Computed values

Formula & Symmetry & System & Theory & Remark & Result & experiment \\
\hline
NbMoN2 & Imm2, orthorhombic & +3% biaxial strain in the (001) plane & MACE-MPA-0 (machine-learned potential) & - & energy difference ΔE with respect to the unstrained lattice 37.28 meV per atom; mean in-plane stress (negative in compression) 18.18 GPa & - \\
ordered OsGe0.25Si0.75 & R3, rhombohedral & - & GW (G0W0 from PBE) & - & computed min. direct gap 0.844 eV & - \\
ordered NiAs0.5Sb0.5 & P-6m2, hexagonal & at 8 GPa & PBEsol & - & volume 14.6 Å3/atom & - \\
CrF2 & P2_1/c, monoclinic & +2.25% uniaxial strain along [100], other dimensions held & LAK & - & hole effective mass (harmonic mean over directions) 5.398 m_0; highest spin moment of any atom 3.745 μ_B & unstrained CrF2 (distorted rutile, P21/c): ordered moment 3.96 μB (for Cr) \\
Bi2FeAlO6 & R3, rhombohedral & - & PBEsol0 & not the ground state & magnetization M 0.50 Bohr magnetons per atom & - \\
NiAs-type MnSe & P6_3/mmc, hexagonal & +2% biaxial strain in the (0001) plane, other dimensions held & LDA & without LO-TO splitting & highest phonon wavenumber at q = 0 (without LO–TO splitting) 193 cm⁻¹ & - \\
SbSBr & Pnma, orthorhombic & on the lattice of SbSI & LDA & - & computed min. direct gap 1.587 eV & unstrained SbSBr (Pnma): band gap 2.22 eV \\
LaRu3GeSi & P6_3/mmc, hexagonal & - & r2SCAN & - & computed energy gap 0.00 eV & - \\
CuAg2BN2 & I4/mmm & - & PBEsol & - & ρ 6.672 g/cm³; average nearest-neighbor distance ⟨dNN⟩ 1.911 Å; unit cell dimension a 4.005 Å; lattice parameter c 9.870 Å; average Cu-site bond length (20 nearest neighbors) 3.093 Å & - \\
InGaAlP3 & P3m1, trigonal & - & PET-OMat-S (machine-learned potential) & - & lowest optical-branch frequency at the BZ center (negative for an imaginary mode) 57.20 cm⁻¹ & - \\
FeMn3Zn4 & P4/mmm, tetragonal & +2% biaxial strain in the (001) plane & PBEsol & - & unit cell dimension a 5.386 Å; lattice parameter c 3.495 Å; ρ 7.900 g/cm³; average nearest-neighbor distance ⟨dNN⟩ 2.580 Å; shortest Mn–neighbor distance in the first coordination shell 2.584 Å; longest Mn bond length in the first coordination shell 2.693 Å & - \\
In5ScN6 & P31m, trigonal & - & PET-MAD-S 1.6 (machine-learned potential) & - & arithmetic mean of the Voigt and Reuss shear moduli 52.81 GPa; aggregate Young's modulus Y (VRH) 140.2 GPa; elastic tensor component C11 214.9 GPa; elastic tensor component C12 107.5 GPa; elastic tensor component C13 93.76 GPa; elastic tensor component C33 201.7 GPa & - \\
ordered GaTe0.5Se0.5 & P-6m2, hexagonal & at 1 GPa & PET-OMat-S+D3(BJ) (machine-learned potential) & - & lowest optical-branch frequency at the BZ center (negative for an imaginary mode) 22.90 cm⁻¹ & - \\
Ga2SeS & - & sheet & PET-OMat-S (machine-learned potential) & - & lowest optical-branch frequency at the BZ center (negative for an imaginary mode) 57.38 cm⁻¹ & - \\
InBP2 & P-4m2 & - & LDA & - & K0 105 GPa & - \\
rock-salt TiC & Fm-3m & - & LDA & - & density of states within about 0.2 eV of the Fermi energy 0.154 states/eV per atom; average electron speed at the Fermi level 5.521 10⁵ m/s; arithmetic mean of the Voigt and Reuss shear moduli 201.9 GPa; aggregate Young's modulus Y (VRH) 492.1 GPa; elastic tensor component C11 601.2 GPa; elastic tensor component C12 136.0 GPa & shear modulus 186 GPa (face centered cubic), Young's modulus 448 GPa (298 K), C11 500 GPa (cubic, single crystal, 298 K), C12 113 GPa (cubic, single crystal, 298 K) \\
Ru & Fm-3m & - & r2SCAN & - & density of states within about 0.2 eV of the Fermi energy 1.055 states/eV per atom; average electron speed at the Fermi level 6.921 10⁵ m/s & - \\
Ni3Au5 & P4mm & - & EAM (force field) & - & elastic tensor component C44 58.29 GPa & - \\
NbCu & R-3m & - & PET-OMat-S (machine-learned potential) & - & elastic tensor component C11 156.0 GPa; elastic tensor component C12 186.4 GPa; elastic tensor component C13 94.43 GPa; elastic tensor component C33 240.7 GPa; elastic tensor component C44 41.81 GPa & - \\
GaB5N5P & P3m1, trigonal & - & r2SCAN+D3(BJ) & - & volume 9.3 Å3/atom & - \\
GaPb3 & Fm-3m, cubic & - & PBEsol & - & volume 27.5 Å3/atom & - \\
MoSi7C8 & R3m & - & r2SCAN+rVV10 & - & density of states within about 0.4 eV of the Fermi energy 0.131 states/eV per atom & - \\
GaBNP & P3m1, trigonal & on the lattice of InBNP & PBEsol & - & elastic tensor component C44 73.25 GPa; Hill-averaged Poisson ratio 0.055; longitudinal acoustic velocity (polycrystalline average) 7.180 km s⁻¹; isotropic aggregate VS 4.926 km s⁻¹; Debye temperature from elastic constants 667.3 K & - \\
GeSb2S4 & R3m, rhombohedral & +1% uniaxial strain along [0001] & LDA & - & volume 21.7 Å3/atom & - \\
NiFe & Pm-3m & - & PBEsol & - & formation enthalpy 0.11 eV/atom & - \\
Zr3Ag3Hg2 & Pmm2, orthorhombic & - & LDA & doubtful: it includes the strain energy of another functional's geometry & formation enthalpy -0.21 eV/atom & - \\
WMoN2 & P-3m1 & - & SevenNet-l3i5 (machine-learned potential) & - & lowest optical-branch frequency at the BZ center (negative for an imaginary mode) -101.7 cm⁻¹ & - \\
Fe2PtNi & Cmmm & -2% biaxial strain in the (010) plane & PBEsol & - & magnetization M 1.57 Bohr magnetons per atom & - \\
CaLaAlO4 & I4mm, tetragonal & +1% biaxial strain in the (110) plane & PBEsol & - & computed energy gap 2.92 eV & - \\
W2MoReS8 & P3m1 & +2.4% uniaxial strain along [11-20], other dimensions held & GFN1-xTB (tight binding) & - & density of states within about 0.4 eV of the Fermi energy 0.242 states/eV per atom & - \\
hcp Au & P63/mmc & - & PBE+D3 & without LO-TO splitting & highest phonon wavenumber at q = 0 (without LO–TO splitting) 149 cm⁻¹ & - \\
MgPb2SSe2 & P-3m1, trigonal & - & PBE & doubtful & me* 0.26 m_0 & - \\